Within GGA-PBE, γ-FeSi$_{2}$ is found to have a volume of 13.0 Å³/atom. In experiments on FeSi2 (P4/mmm), the volume is 12.47 Å³/atom (diffraction).

Within r²SCAN, trigonal Ni$_{3}$AgAs$_{2}$Se$_{2}$ in #164 (without spin polarization) is found to have a density of 7.57 g/cm³, a cohesive energy of 3.70 eV/atom and a states at Fermi level of 0.512 per eV per atom.

triclinic CuCr$_{2}$O$_{7}$ in #1 was studied in r²SCAN+U, where its largest atomic moment equals 0.65 μB, its magnetisation equals 0.00 T and its lead of parallel spins over the best other order equals -2 meV per magnetic atom.

Within HSE, trigonal Ge$_{2}$Sb$_{2}$Te$_{5}$ is found to have a computed least direct gap of 0.60 eV. Experiment gives it an optical gap of 0.5 eV (hexagonal).

CsLuSiS4 in P21 was studied in HSEsol, where its computed least direct gap equals 4.01 eV, its density equals 4.28 g/cm³ and its energy above competing phases equals -32 meV/atom.

Within r²SCAN+rVV10, monoclinic Pd$_{3}$TeSe$_{5}$ in #4 is found to have a formation energy of -0.30 eV/atom.

trigonal Lu$_{8}$B$_{18}$O$_{27}$Cl$_{24}$ in #143 was studied in r²SCAN+rVV10, where its net magnetic moment equals 0.00 μB/atom.

Within r²SCAN+U, tetragonal FeAsO$_{4}$ in #109 is found to have a largest altermagnetic splitting of 0.69 eV, a mean altermagnetic splitting of 0.140 eV and a lead of the best altermagnetic order over the best other of 7.9 meV per magnetic atom.